formula & space group & case & measured & functional & result \\
\hline
Ga3GeMg6Si2 & C2, No. 5 & under biaxial strain of -2.4% in the (001) plane, other dimensions fixed & - & PBEsol & lowest optical phonon at the zone centre (negative if imaginary) 77.58 cm⁻¹ \\
S4VZr & P2/m, No. 10 & - & - & r2SCAN+D3(BJ) & net magnetic moment 0.17 μB/atom \\
scheelite-type scandium orthovanadate & I41/a, No. 88 & (001) in-plane biaxial strain of +1.5% & unstrained ScVO4 (I41/amd): volume = 11.79 Å³/atom (296 K, diffraction) & PET-OMat-S (machine-learned potential) & volume 11.0 Å³/atom \\
Al2BGaSb4 & Pm, No. 6 & - & - & PET-OMAD-S (machine-learned potential) & formation energy 0.08 eV/atom \\